PBE+D3(BJ) gives LiPO2 [P3m1] a density of 2.448 g cm⁻³, an average nearest-neighbour interatomic distance of 1.812 Å, a lattice parameter along the a axis of 3.489 Å, a lattice parameter c of 4.499 Å and an average nearest-neighbor distance at the 4-coordinate P site of 1.912 Å. PBEsol predicts that Cd$_{2}$CaP$_{2}$ [P$\bar{3}$m1, No. 164] (biaxially strained by -2% in the (0001) plane) has a volume per atom of 21 Å³ per atom. As measured, unstrained Cd2CaP2 (P-3m1) has a volume of 22.28 Å³/atom (diffraction). LAK predicts that Cs2Pt3S2Se2 [Fmm2] (+3% uniaxial strain along [100]) has a calculated bandgap of 1.7 eV. PBEsol gives BeLiP [P4/nmm, No. 129] ((001) plane strained biaxially by +1.5%, remaining dimensions unchanged) an elastic strain energy of 3.157 meV atom⁻¹ and an average in-plane stress (tensile positive) of 2.604 GPa. r2SCAN predicts that Mg$_{3}$Al$_{3}$InSc$_{2}$O$_{12}$ [Cm, No. 8] (biaxially strained by +0.5% in the (001) plane) has a CBM effective mass of 0.43 m0. r2SCAN gives GeTiO$_{4}$ [P6$_{3}$mc, No. 186] a calculated bandgap of 4.9 eV. PET-MAD-S 1.6 (machine-learned potential) predicts that B20 cobalt monogermanide (external pressure of 8 GPa) has a volume per atom of 11 Å³ per atom. PBE predicts that a nanosheet of PtSnSe$_{4}$ has a valence band maximum below the vacuum level of 5.5 eV. CHGNet 0.3.0 (machine-learned potential) gives B2 RuHf [Pm$\bar{3}$m, No. 221] a volume per atom of 17 Å³ per atom. Experimentally, it has a volume of 16.77 Å³/atom (diffraction). PET-OMat-S (machine-learned potential) predicts that L10 ZnPd [P4/mmm] has a volume per atom of 14 Å³ per atom. Measurements on it find a volume of 14.06 Å³/atom (diffraction). PBEsol gives WPb2 [P6222] (remark: doubtful) a DOS(E$_{F}$) of 0.667 states/eV per atom. PBEsol gives Pb$_{2}$Hg [I4/mcm, No. 140] a calculated bandgap of 0.0 eV. PBE predicts that tetragonal perovskite strontium zirconate (-1.6% [001] uniaxial strain) has a CBM effective mass of 0.67 m0. PET-OMat-S (machine-learned potential) gives Sn$_{2}$Pd$_{3}$Au$_{3}$ [Pm, No. 6] a ΔH$_{f}$ of -0.3 eV atom⁻¹. PET-OMAD-S (machine-learned potential) predicts that GaTlSeTe [P4mm, No. 99] (external pressure of 8 GPa) has a volume per atom of 22 Å³ per atom. HSE03 predicts that a nanosheet of BiSbSe$_{3}$ (in-plane strain: +1.2%, biaxial) (remark: doubtful) has an electron affinity χ of 5.0 eV. LDA gives Ni$_{3}$Au$_{3}$Fe$_{2}$ [Pmmm, No. 47] a magnetic moment per atom of 1.0 μ_B/atom. PET-OMAD-S (machine-learned potential) predicts that BN [P-6m2] (remark: doubtful: it includes the strain energy of another functional's geometry) has a relative energy vs. the P63/mmc polymorph of -5.34 meV atom⁻¹. PET-OMat-S (machine-learned potential) predicts that Cd3NiS4 [Amm2] (remark: without LO-TO splitting) has a highest Γ-point phonon frequency of 296 cm^-1. rev-vdW-DF2 gives Ge2C3 [R3m] a DOS near E$_{F}$ (about ±0.2 eV) of 0.127 states/eV per atom. optB88-vdW predicts that InPdLu [P$\bar{6}$2m, No. 189] has a DOS near E$_{F}$ (about ±0.2 eV) of 0.640 states/eV per atom. LAK predicts that Ga3AlBi4 [R3m] (remark: doubtful: it includes the strain energy of another functional's geometry) has a ΔH$_{f}$ of 0.0 eV atom⁻¹. SevenNet-0 (machine-learned potential) gives Al2GaBNAs3 [Amm2] a lowest optical-branch frequency at the BZ center (negative for an imaginary mode) of 84.23 cm^-1. PBEsol predicts that vacancy-ordered double perovskite cesium tin(IV) iodide (biaxially strained by -0.75% in the (001) plane) has a density of 4.965 g cm⁻³, an average nearest-neighbour interatomic distance of 3.133 Å, a shortest I–X distance (X in the first shell) of 2.869 Å, a distance from I to its farthest first-shell neighbor of 2.874 Å and a lattice strain Δd/d$_{0}$ of the (001) planes of 1.032 %. PBEsol gives Zn$_{5}$Se$_{4}$Te [I$\bar{4}$m2, No. 119] a CBM effective mass of 0.09 m0. PBE predicts that AlZr$_{6}$SiC$_{4}$ [P$\bar{6}$m2, No. 187] has a DOS near E$_{F}$ (about ±0.4 eV) of 0.296 states/eV per atom. MACE-MPA-0+D3(BJ) (machine-learned potential) gives Sn$_{2}$ZnCdO$_{6}$ [R3, No. 146] a ΔH$_{f}$ of -1.7 eV atom⁻¹. rVV10 gives ScGe$_{2}$InTe$_{5}$ [P3m1, No. 156] a lattice parameter along the a axis of 4.278 Å, a lattice parameter c of 17.20 Å, a density of 5.741 g cm⁻³, an average nearest-neighbour interatomic distance of 2.947 Å, a shortest Ge–X distance (X in the first shell) of 2.964 Å and a distance from Ge to its farthest first-shell neighbor of 3.138 Å. PBEsol0 gives In3GaN4 [Pm] (+1.2% shear strain between [010] and [100]) a calculated bandgap of 1.7 eV. PBEsol predicts that Na2Cu2TeO6 [C2/m] (+0.5% uniaxial strain along [001]) (remark: doubtful) has a CBM effective mass of 5.00 m0. LDA gives Pb$_{6}$C$_{5}$Ge [P31m, No. 157] a DOS near E$_{F}$ (about ±0.4 eV) of 0.065 states/eV per atom. HSE06@PBE gives rhombohedral double perovskite TaBiBa$_{2}$O$_{6}$ (biaxially strained by +1% in the (0001) plane) a calculated min. direct gap of 3.659 eV. Experiment gives TaBiBa2O6 (R-3) a band gap of 3.2 eV (film, 40 nm, optical absorption).